According to DFT (r2SCAN), In₄GaP₃As₂ (No. 160) (+3% uniaxial strain along [11-20]) (remark: without LO-TO splitting) has a highest Γ-point phonon frequency of 332 cm^-1.
According to LAK, Mg2SeTe (P4/mmm) has a mean atomic volume of 24.1 Å^3/atom.
According to DFT-PBEsol, AgNiO2 (C2/m) has a mean atomic volume of 10.6 Å^3/atom. Experiment gives AgNiO2 (R-3m) a volume of 11.45 Å³/atom (diffraction).
At the optB86b-vdW level, NaCd2GaO4 (I-42m) shows a conduction-band effective mass of 0.20 m_0.
According to hybrid DFT (HSE06), IrRuCu₂Al₄ (No. 156) has a mean atomic volume of 14.5 Å^3/atom.
According to DFT-PBEsol, Sr2AuCu (R3m) has a mean atomic volume of 32.2 Å^3/atom.
At the DFT (LDA) level, Zr3S2Se4 (P-3m1) shows a computed Eg of 0.21 eV.
At the PET-OMat-S (machine-learned potential) level, LuAg₂GaS₄ (No. 82) shows a heat of formation of -0.84 eV atom⁻¹.
According to DFT (r2SCAN), LaBiO2Se (P21/m) (+3% uniaxial strain along [001]) has a strain energy of 6.460 meV per atom and an applied uniaxial stress (σ > 0 for tension) of 3.238 GPa.
At the MS2 level, AgPt₂Zn (No. 119) shows a density of states N(E) averaged over approximately EF ± 0.2 eV of 0.556 states/eV per atom and a Fermi velocity averaged over the Fermi surface of 4.552 10⁵ m/s.
According to DFT (r2SCAN), PdAuAgSn (No. 119) has a heat of formation of -0.19 eV atom⁻¹.
According to DFT-PBEsol, AsCrF₆ (No. 148) (remark: without LO-TO splitting) has a highest Γ-point phonon frequency of 567 cm^-1.
According to DFT (r2SCAN), Li₆AsBi (No. 187) has a mean atomic volume of 18.4 Å^3/atom.
At the DFT (r2SCAN) level, Zr2S (P-3m1) shows a mean atomic volume of 20.3 Å^3/atom.
According to PET-OMAD-S (machine-learned potential), ScYAlN₃ (No. 164) has a mean atomic volume of 11.2 Å^3/atom.
At the MACE-MPA-0 (machine-learned potential) level, MnPtO3 (R-3) (remark: without LO-TO splitting) shows a highest Γ-point phonon frequency of 571 cm^-1.